When LiNbN2 (lithium niobium nitride) [R-3m] is calculated with PET-OMat-S (machine-learned potential), the volume per atom is 11 Å³ per atom.
We ran MACE-MPA-0+D3(BJ) (machine-learned potential) on MgZnBr4 (magnesium zinc bromide) [P2/m] and found that its Hill-averaged shear modulus G_H is 13.18 GPa, its E_VRH is 33.48 GPa and its Poisson's ratio ν_H in the Hill approximation is 0.270.
We ran MACE-MPA-0 (machine-learned potential) on GeSn9 [R3m] (remark: without LO-TO splitting) and found that its highest Γ-point phonon frequency is 181 1/cm.
When Gd3NiSn2 [Pnma] is calculated with PBE+U, the volume per atom is 26 Å³ per atom.
When B2NP [Cm] (-0.75% biaxial strain in the (001) plane) is calculated with PBE, the CBM effective mass is 0.47 m0.
When SnSiO4 [P321] is calculated with PBE, the CBM effective mass is 0.50 m0.
When a two-dimensional crystal of chromic chloride is calculated with RPBE, the magnetic moment is 0.8 μB per atom.
When GaAs (F-43m) is measured, the highest zone-centre phonon is 267.5 cm⁻¹ (zone-centre TO phonon). We ran PBE on zinc-blende gallium monoarsenide [F-43m] (remark: without LO-TO splitting) and found that its highest Γ-point phonon frequency is 253 1/cm.
We ran PBE+D3(BJ) on NbW3S5Se3 [Pm] (+1.5% biaxial strain in the (001) plane) and found that its first-shell Nb bond distance (max.) is 2.568 angstrom and its strain perpendicular to the (001) plane is -0.507 %.
We ran optB88-vdW on 1T-hafnium(IV) selenide [P-3m1] (+1.5% shear strain between [11-20] and [0001]) (remark: without LO-TO splitting) and found that its highest Γ-point phonon frequency is 219 1/cm.
We ran PBE on PtNiGe2 (platinum nickel germanide) [Pmn21] (+3% uniaxial strain along [001]) and found that its first-shell Ge bond distance (max.) is 2.704 angstrom and its average strain perpendicular to the loading direction is -0.914 %.
We ran PBEsol on the Sr-Sn compound SrSn3 [Pm-3m] and found that its volume per atom is 27 Å³ per atom.